Simulation summary

r2SCAN meta-GGA run on VPt3 [Pm-3m], +2% uniaxial strain along [111] finished: a-axis lattice constant = 3.912 Å, calculated density = 17.66 g cm⁻³, average nearest-neighbor distance = 2.743 Å, minimum first-shell coordination distance d_min of Pt = 2.743 Å, distance from platinum to the furthest atom in its first coordination sphere = 2.789 Å, ⟨ε⊥⟩ = -0.487 %; vs experiment: unstrained VPt3 (Pm-3m): a = 3.879 Å (diffraction)
HSE06 hybrid DFT run on BeHgGe2P4 [I-4] (remark: doubtful) finished: average electron effective mass = 0.28 m_e
DFT-LDA run on rock-salt scandium monoselenide [Fm-3m] finished: density of states N(E) averaged over approximately EF ± 0.2 eV = 0.575 states/eV per atom, mean magnitude of the group velocity on the Fermi surface = 6.806 10⁵ m/s
r2SCAN meta-GGA run on Ba2Al3Ge [P-6m2] finished: calculated density = 3.936 g cm⁻³, average nearest-neighbor distance = 2.940 Å, a-axis lattice constant = 4.471 Å, cell parameter along the c axis = 10.44 Å, average distance from the Ba site to its 12 nearest neighbors = 3.670 Å